Computed values

[PBE] Si5GeN8 (Pm), -0.75% biaxial strain in the (001) plane: cell volume per atom = 10.8 A^3/atom
[rigid-ion Morse (force field)] cubic SrTiO3: cell volume per atom = 12.1 A^3/atom; vs observed: volume 11.91 Å³/atom (diffraction)
[GFN1-xTB (tight binding)] ordered Si0.5Ge0.5 (#51), -3% biaxial strain in the (100) plane: cell volume per atom = 22.3 A^3/atom
[r2SCAN] Cu4MgGa (#187), at 10 GPa: cell volume per atom = 12.1 A^3/atom
[rev-vdW-DF2] SnReS4 (#156): cell volume per atom = 20.5 A^3/atom
[r2SCAN] MgZn7S6Se2 (P3m1), -3% biaxial strain in the (0001) plane: cell volume per atom = 19.9 A^3/atom
[PET-OMat-S (machine-learned potential)] pyrargyrite (Ag3SbS3) (R3c), at 2 GPa: cell volume per atom = 21.9 A^3/atom; vs observed: Ag3SbS3 (R3c) at ambient pressure: volume 21.91 Å³/atom (diffraction)
[PBE] In (#166): cell volume per atom = 27.9 A^3/atom; vs observed: In (I4/mmm): volume 26.02 Å³/atom (diffraction)
[SevenNet-0 (machine-learned potential)] ScNbInC (#186): cell volume per atom = 17.0 A^3/atom
[MACE-MPA-0 (machine-learned potential)] SnGeSi2O8 (#65), at 20 GPa: cell volume per atom = 8.9 A^3/atom
[PBE] Rb2MoO4 (#227): cell volume per atom = 20.4 A^3/atom; vs observed: Rb2MoO4 (C2/m): volume 20.24 Å³/atom (diffraction)
[LDA] Sn3ZnO4 (#160), at 1 GPa: cell volume per atom = 15.8 A^3/atom
[PET-OMAD-S (machine-learned potential)] hcp Ru (#194): cell volume per atom = 13.3 A^3/atom; vs observed: volume 13.55 Å³/atom (diffraction)
[PBE] WRuO4 (Cmmm): cell volume per atom = 11.1 A^3/atom
[LDA] Sn3Si5 (C2/c), -1.2% uniaxial strain along [100]: cell volume per atom = 23.9 A^3/atom
[PET-OMat-S+D3(BJ) (machine-learned potential)] Na2Zn2O3 (#96): cell volume per atom = 12.9 A^3/atom; vs observed: Na2Zn2O3 (P21/c): volume 12.91 Å³/atom (diffraction)
[PBEsol] Ga4Al4N7Sb (#6): cell volume per atom = 12.9 A^3/atom
[PBEsol] ZrNbTi2Si4 (Pmmm), at 2.5 GPa: cell volume per atom = 15.1 A^3/atom
[r2SCAN] La2O3 (#191), -1% biaxial strain in the (0001) plane: cell volume per atom = 22.5 A^3/atom; vs observed: unstrained La2O3 (Ia-3): volume 18.62 Å³/atom (diffraction)
[WC] Sn2WSiO8 (R3m), at 2 GPa: cell volume per atom = 26.4 A^3/atom
[LDA] CsNaPdI2Br4 (I-4m2), at 1.5 GPa: cell volume per atom = 29.0 A^3/atom
[Stillinger-Weber (force field)] ordered Hg0.5Zn0.5Se (#156), at 1.5 GPa: cell volume per atom = 24.7 A^3/atom
[PBE] Pd2BiAs (#187): cell volume per atom = 20.6 A^3/atom
[PET-MAD-S 1.6 (machine-learned potential)] ZrTi2Ta2N5 (R3m): cell volume per atom = 10.5 A^3/atom
[PBE] Co2PtPd (#65), spins alternating (001) planes: cell volume per atom = 13.4 A^3/atom
[PBE+D3] 2H delafossite AgAlO2: cell volume per atom = 11.1 A^3/atom; vs observed: volume 11.09 Å³/atom (diffraction)
[PBE] NbWCr2N2 (P4/nmm), +1.5% biaxial strain in the (100) plane: cell volume per atom = 11.2 A^3/atom
[PET-OMat-S (machine-learned potential)] Ta5W2C7 (R-3m), -2% uniaxial strain along [1-100]: cell volume per atom = 10.9 A^3/atom
[PBEsol] Sn (#74): cell volume per atom = 27.3 A^3/atom; vs observed: Sn (I41/amd): volume 27.06 Å³/atom (298 K, diffraction)
[PBE+D3(BJ)] SbTaP2I2 (P-6m2), at 1 GPa: cell volume per atom = 25.8 A^3/atom
[PBE] NiMoAl10 (#149), -0.5% biaxial strain in the (0001) plane: cell volume per atom = 15.2 A^3/atom
[r2SCAN] SnGeTe2 (P4/mmm): cell volume per atom = 29.5 A^3/atom